Computed values

1. aluminium monoselenide, atomically thin sheet, uniaxial strain εxx = +0.75%, x ∥ shortest lattice vector: PBEsol+D3(BJ) hole effective mass (harmonic mean over directions) 0.818 mₑ, E_strained − E_unstrained 0.306 meV atom⁻¹, in-plane uniaxial stress (+ tensile, − compressive) 0.330 N/m
2. Sr3Hf3In2C2 (space group P-4m2, No. 115): PET-OMat-S (machine-learned potential) enthalpy of formation -0.01 eV/atom
3. NaAuTe (space group P63/mmc, No. 194), uniaxial strain ε = -1% along [0001]: DFT-PBE a 4.704 angstrom, c lattice constant 8.600 angstrom, mass density 7.005 g/cc, average nearest-neighbor distance 2.965 angstrom, shortest bond length from Au to its first coordination sphere 2.716 angstrom, distance from Au to its farthest first-shell neighbor 2.716 angstrom; vs observed: unstrained NaAuTe (P63/mmc): a = 4.567, c = 8.483 Å (diffraction)
4. Li2BiNbO6 (space group R-3, No. 148): DFT-PBEsol G_VRH 77.52 GPa, VRH Young's modulus 193.4 GPa, second-order elastic constant C11 228.2 GPa, second-order elastic constant C12 56.12 GPa, second-order elastic constant C13 93.00 GPa
5. Ca2Pb3Ga3 (space group P-4m2): DFT-PBEsol volume 24.2 Å3/atom
6. RuRh (space group Pm-3m): DFT-r2SCAN net magnetization 1.12 μB/atom
7. Sn3C2Ge (space group P63mc, No. 186): optB88-vdW theoretical energy gap 0.00 eV
8. PtAsF, atomically thin sheet, uniaxial strain εyy = +1.5%, y in-plane and ⊥ shortest lattice vector: DFT-PBEsol E_strained − E_unstrained 0.837 meV atom⁻¹, in-plane uniaxial stress (+ tensile, − compressive) 0.647 N/m
9. SnSSe (space group P-3m1, No. 164): DFT (LDA) bulk modulus B0 40 GPa
10. La2BiAlO6 (space group Fm-3m, No. 225): DFT-r2SCAN (remark: doubtful) hole effective mass (harmonic mean over directions) 1.460 mₑ
11. TaNbN (space group P4/nmm, No. 129): PBE+SOC average DOS within approximately ±0.2 eV of the Fermi level 0.575 states/eV per atom
12. palladium: SevenNet-0 (machine-learned potential) G_VRH 44.51 GPa, VRH Young's modulus 122.5 GPa, second-order elastic constant C11 192.3 GPa, second-order elastic constant C12 150.1 GPa, second-order elastic constant C44 72.93 GPa; vs observed: shear modulus = 50 GPa, Young's modulus = 117 GPa (cold worked), C11 = 227 GPa (single crystal), C12 = 174.15 GPa (single crystal, 220 K), C44 = 71.73 GPa (fcc, single crystal, 300 K, adiabatic)
13. AlCu (space group R-3m), on the lattice of PtCu: DFT-PBE theoretical energy gap 0.00 eV; vs observed: unstrained AlCu (body-centered orthorhombic): band gap = 0 eV (metallic, no gap)
14. CuTlSn2P4 (space group I-4): DFT-PBEsol volume 23.4 Å3/atom
15. Mo3S5Te, atomically thin sheet, +0.5% in-plane biaxial strain: DFT-PBE (remark: doubtful) ionization potential 5.25 eV
16. Ce4AuPdCu2 (space group Pmmm, No. 47), external pressure of 2 GPa: DFT-PBE distance from Pd to its farthest first-shell neighbor 3.178 angstrom, relative change in volume ΔV/V0 -2.993 %
17. 3C-carborundum, [110] axis strained by +1.5%, remaining dimensions unchanged: DFT-HSE06 theoretical energy gap 2.24 eV; vs observed: unstrained SiC (3C, F-43m): band gap = 2.4 eV (300 K)
18. Pb2CaCl6 (space group I4/mmm, No. 139): PET-MAD-S 1.6 (machine-learned potential) lowest zone-center optical phonon frequency (negative if imaginary) -38.94 cm^-1
19. Mg2In2O5 (space group P63/mmc, No. 194): rSCAN (remark: doubtful: it includes the strain energy of another functional's geometry) enthalpy of formation -2.22 eV/atom
20. alpha′-Ag3In (space group Pm-3m, No. 221), uniaxial strain ε = +3% along [001]: DFT-PBE (remark: doubtful: the k-mesh, or the interpolation on it, may be too coarse) lowest zone-center optical phonon frequency (negative if imaginary) 78.33 cm^-1
21. pyrite-type platinum diphosphide (space group Pa-3, No. 205): DFT-PBE volume 15.9 Å3/atom; vs observed: volume = 15.40 Å³/atom (diffraction)
22. Nb (space group Im-3m), at 9 GPa: WC theoretical energy gap 0.00 eV; vs observed: Nb (Im-3m) at ambient pressure: band gap = 0 eV (a metal, no gap)
23. molybdenum(IV) selenide, atomically thin sheet, +1.5% in-plane biaxial strain: DFT-PBEsol E_strained − E_unstrained 5.588 meV atom⁻¹, mean in-plane stress (σxx + σyy)/2 (negative in compression) 2.037 N/m
24. MnTe (space group Fm-3m): DFT-PBEsol (remark: not the ground state) volume 21.8 Å3/atom; vs observed: MnTe (P63/mmc): volume = 25.08 Å³/atom (diffraction)